Simulation summary

rhombohedral Ag3Na3Sb2 (R-3m, No. 166)
functional: r2SCAN+rVV10
volume: 25 Å³/atom

triclinic Rb2In2Te6O16 (P-1, No. 2)
functional: DFT-r2SCAN
volume: 18 Å³/atom
experimental value: volume 17.27 Å³/atom (298 K, diffraction)

YPt2GeSi (P4/nmm)
functional: DFT-r2SCAN
volume: 18 Å³/atom

orthorhombic ZrInFeSe3 (Cmcm, No. 63)
functional: DFT-r2SCAN
volume: 24 Å³/atom

orthorhombic In7CsS9 (Pmmn, No. 59)
functional: r2SCAN+rVV10
volume: 26 Å³/atom

monoclinic Ta2UO8 (C2/m, No. 12)
functional: DFT-r2SCAN
volume: 12 Å³/atom

WFeIr2 (Pmmm)
functional: DFT-r2SCAN
volume: 14 Å³/atom

cubic La3SbI3 (I4132, No. 214)
functional: r2SCAN+rVV10
volume: 38 Å³/atom
experimental value: volume 37.27 Å³/atom (diffraction)

monoclinic Cu2PdY8 (C2/m, No. 12)
functional: DFT-r2SCAN
volume: 26 Å³/atom

Ca11SnSb9 (Iba2)
functional: r2SCAN+rVV10
volume: 30 Å³/atom

tetragonal CdYbK2As2 (P-4m2, No. 115)
functional: r2SCAN+rVV10
volume: 29 Å³/atom

orthorhombic Zn10Ag2Sc (Fmmm, No. 69)
functional: DFT-r2SCAN
volume: 16 Å³/atom

SrCaRu2Si2 (P4mm)
functional: DFT-r2SCAN
volume: 21 Å³/atom

tetragonal ScY2Ca (P4/mmm, No. 123)
functional: DFT-r2SCAN
volume: 34 Å³/atom

Sc2Co2Zn15 (R-3m)
functional: DFT-r2SCAN
volume: 15 Å³/atom

monoclinic RuYO4 (P21/c, No. 14)
functional: DFT-r2SCAN
volume: 12 Å³/atom

TiFe4Cu (F-43m)
functional: DFT-r2SCAN
volume: 13 Å³/atom

cubic Hf4N (Pm-3m, No. 221)
functional: DFT-r2SCAN
volume: 18 Å³/atom

tetragonal PdNiTi4 (P4/mmm, No. 123)
functional: DFT-r2SCAN
volume: 15 Å³/atom

tetragonal MoLaN3 (P4mm, No. 99)
functional: DFT-r2SCAN
volume: 14 Å³/atom

rhombohedral U3PaLi4S8 (R-3m, No. 166)
functional: DFT-r2SCAN
volume: 21 Å³/atom

orthorhombic ZnCdK2As2 (Ibam, No. 72)
functional: r2SCAN+rVV10
volume: 25 Å³/atom

cubic RhTlFr2F6 (Fm-3m, No. 225)
functional: DFT-r2SCAN
volume: 20 Å³/atom

Zr2PdPtAl2 (P-6m2)
functional: DFT-r2SCAN
volume: 17 Å³/atom

AgAuF7 (Pnma)
functional: DFT-r2SCAN
volume: 16 Å³/atom

orthorhombic Pt2Ni (Pnma, No. 62)
functional: DFT-r2SCAN
volume: 14 Å³/atom

Sr2Ir4GaSn3 (P-4m2)
functional: DFT-r2SCAN
volume: 21 Å³/atom

monoclinic PdCuBr4 (C2/m, No. 12)
functional: r2SCAN+rVV10
volume: 26 Å³/atom

orthorhombic Zn3AgBa (Fmm2, No. 42)
functional: DFT-r2SCAN
volume: 23 Å³/atom

hexagonal Ga3Ho5 (P63/mcm, No. 193)
functional: DFT-r2SCAN
volume: 26 Å³/atom

RhPt3Zn4 (P4/mmm)
functional: DFT-r2SCAN
volume: 14 Å³/atom

monoclinic IrCo (Cm, No. 8)
functional: DFT-r2SCAN
volume: 13 Å³/atom